Within HSE06 hybrid DFT, IrRuSrO₆ (space group P312) (remark: doubtful) is found to have a largest spin moment on one atom of 1.948 μB.

Within WC, InVF₃ (space group Pm-3m) (-3% equibiaxial strain in (111)) is found to have a largest spin moment on one atom of 2.138 μB, an energy relative to the unstrained cell of 3.326 meV/atom and a mean in-plane stress, positive in tension of -1.501 GPa.

Within DFT-LDA, RuBr₃ (space group C2/m) is found to have a largest spin moment on one atom of 0.762 μB. Experimentally, RuBr3 (BiI3-type honeycomb, R-3) has an ordered moment of 0.74 μB (for Ru, 3 K, neutron powder diffraction).

Within DFT (PBEsol), Ba2RuInO6 (space group Fm-3m) (+1% biaxial strain in the (111) plane) (remark: not the ground state) is found to have a largest spin moment on one atom of 1.622 μB, an energy relative to the unstrained cell of 2.276 meV/atom and a mean in-plane stress, positive in tension of 2.644 GPa.